First-principles data

| formula | symmetry | case | observed | theory | remark | result |
|---|---|---|---|---|---|---|
| β-Ge3N4 | P63/m | - | Ge3N4 (Fd-3m): highest zone-centre phonon 854 cm⁻¹ (polycrystal, Raman) | DFT-PBE | without LO-TO splitting | highest phonon wavenumber at q = 0 (without LO–TO splitting) 866 cm^-1 |
| Cu2CoNi | I-4m2 | - | - | PET-OMat-S (machine-learned potential) | - | ΔEf 0.12 eV atom⁻¹ |
| LiRh | P-6m2 | fixed LiPt cell | - | DFT-r2SCAN | doubtful | mean Fermi velocity ⟨vF⟩ 3.352 10⁵ m/s |
| InGaAsSb | Pmm2 | -1.5% strain applied along the [010] axis | - | DFT-PBEsol | - | distance from indium to the furthest atom in its first coordination sphere 2.774 Å; average lateral strain 0.391 % |
| Mg2HgZn3Te6 | P3m1 | - | - | PET-MAD-S 1.6 (machine-learned potential) | - | Voigt–Reuss–Hill shear modulus 16.95 GPa; Young's modulus (Voigt–Reuss–Hill average) 44.64 GPa; elastic modulus C11 67.34 GPa; elastic modulus C12 27.95 GPa; elastic modulus C13 24.91 GPa; elastic modulus C33 75.73 GPa |
| HfZrS2Se2 | P3m1 | +2.4% biaxial strain in the (0001) plane, other dimensions held | - | DFT (LDA) | - | electron band mass 0.57 m₀ |
| delta-NbN | - | at p = 2.5 GPa | - | optB88-vdW | - | mean Fermi velocity ⟨vF⟩ 8.427 10⁵ m/s |
| MnFePtNi | Pmmm | - | - | DFT-PBEsol | - | volume 12.3 A^3/atom |
| MoSSe | - | atomically thin sheet | - | CHGNet 0.3.0 (machine-learned potential) | without LO-TO splitting | highest phonon wavenumber at q = 0 (without LO–TO splitting) 409 cm^-1 |
| Na3LiNb4O12 | C2 | - | - | DFT-r2SCAN | - | volume 13.5 A^3/atom |
| Ge2Si5C5 | Cm | at p = 4 GPa | - | DFT (LDA) | - | theoretical VBM–CBM gap 0.00 eV |
| WMoS2Se2 | Pm | -1.5% biaxial (001) strain at constant perpendicular cell length | WMoS2Se2 (alloy, P63/mmc): optical gap 1.74 eV (nanostructure, UV-Vis absorbance) | HSE06@PBE | - | theoretical VBM–CBM gap 1.20 eV |